{"formula": "hexagonal ordered Ru₂Si₀.₅Ge₀.₅", "sg": "P6̄m2", "xc": "PBE", "formation energy from the elements [eV/atom]": 0.0}
{"formula": "InAuAlAs3", "sg": "Cm", "xc": "PW91", "remark": "doubtful: it includes the strain energy of another functional's geometry", "formation energy from the elements [eV/atom]": -0.1}
{"formula": "rhombohedral GaAg₄Fe₂Si", "sg": "R3̄m", "xc": "SevenNet-l3i5 (machine-learned potential)", "formation energy from the elements [eV/atom]": 0.3}
{"formula": "tetragonal VTaK₂O₆", "sg": "P4/mmm", "xc": "r²SCAN", "formation energy from the elements [eV/atom]": -2.6}
{"formula": "Pt2SSe3", "sg": "P3m1", "xc": "PBE+D3(BJ)", "formation energy from the elements [eV/atom]": -0.4}
{"formula": "orthorhombic MoHf₃N₄", "sg": "Cmmm", "xc": "PBE", "remark": "doubtful: it includes the strain energy of another functional's geometry", "formation energy from the elements [eV/atom]": -1.5}
{"formula": "Ta2NbN3", "sg": "P-3m1", "xc": "PET-OMat-S (machine-learned potential)", "formation energy from the elements [eV/atom]": -1.0}
{"formula": "trigonal AlGa₂N₂Sb", "sg": "P3m1", "xc": "PET-OMat-S (machine-learned potential)", "formation energy from the elements [eV/atom]": -0.4}
{"formula": "hexagonal AgMg₃", "sg": "P6₃/mmc", "xc": "revPBE", "remark": "doubtful: it includes the strain energy of another functional's geometry", "formation energy from the elements [eV/atom]": -0.1}
{"formula": "orthorhombic TiRb₂Cl₄Br₂", "sg": "Imm2", "xc": "PET-OMAD-S (machine-learned potential)", "formation energy from the elements [eV/atom]": -1.8}
{"formula": "CdCl2-type NiCl₂", "xc": "PET-OMat-S (machine-learned potential)", "remark": "doubtful: it includes the strain energy of another functional's geometry", "formation energy from the elements [eV/atom]": -0.8, "expt.": "formation enthalpy -305.33 kJ/mol (298.15 K)"}
{"formula": "trigonal WMo₂TiS₈", "sg": "P3m1", "xc": "PBEsol", "remark": "doubtful: it includes the strain energy of another functional's geometry", "formation energy from the elements [eV/atom]": -1.0}
{"formula": "monoclinic SiO₂", "sg": "C2", "xc": "PBEsol", "remark": "doubtful: it includes the strain energy of another functional's geometry", "formation energy from the elements [eV/atom]": -2.7, "expt.": "SiO2 (low-quartz, P3121): formation enthalpy -910.6 kJ/mol (298 K)"}
{"formula": "monoclinic ordered In₀.₅Ga₀.₂₅Sc₀.₂₅N", "sg": "Pm", "xc": "MACE-MPA-0 (machine-learned potential)", "formation energy from the elements [eV/atom]": -0.5}
{"formula": "WMo3Te8", "sg": "Pmm2", "xc": "SCAN", "remark": "doubtful: it includes the strain energy of another functional's geometry", "formation energy from the elements [eV/atom]": -0.2}
{"formula": "C15 Co₂Hf", "sg": "Fd3̄m", "case": "ferromagnetic", "xc": "r²SCAN", "remark": "doubtful: it includes the strain energy of another functional's geometry", "formation energy from the elements [eV/atom]": -0.3, "expt.": "Co2Hf (Fd-3m): formation enthalpy -118 kJ/mol (by direct synthesis calorimetry)"}
{"formula": "tetragonal NbZrCN", "sg": "P4/mmm", "xc": "SevenNet-l3i5 (machine-learned potential)", "formation energy from the elements [eV/atom]": -1.1}
{"formula": "spinel ZnSc₂Se₄", "xc": "PET-OMat-S (machine-learned potential)", "formation energy from the elements [eV/atom]": -1.4}
{"formula": "BAlAsBi", "sg": "P3m1", "xc": "r2SCAN+rVV10", "formation energy from the elements [eV/atom]": 0.1}
{"formula": "orthorhombic TaTi₂HfSi₄", "sg": "Pmmm", "xc": "LAK", "remark": "doubtful: it includes the strain energy of another functional's geometry", "formation energy from the elements [eV/atom]": -0.3}
{"formula": "AlBP2", "sg": "C2/m", "xc": "r2SCAN+rVV10", "remark": "doubtful: it includes the strain energy of another functional's geometry", "formation energy from the elements [eV/atom]": -0.1}
{"formula": "W4Mo3", "sg": "Fmmm", "xc": "PBEsol", "formation energy from the elements [eV/atom]": 0.0}
{"formula": "rhombohedral Bi₂SnPb", "sg": "R3m", "xc": "PBE+D3", "remark": "doubtful: it includes the strain energy of another functional's geometry", "formation energy from the elements [eV/atom]": 0.2}
{"formula": "BaInAs", "sg": "P63/mmc", "xc": "SCAN", "remark": "doubtful: it includes the strain energy of another functional's geometry", "formation energy from the elements [eV/atom]": -0.7}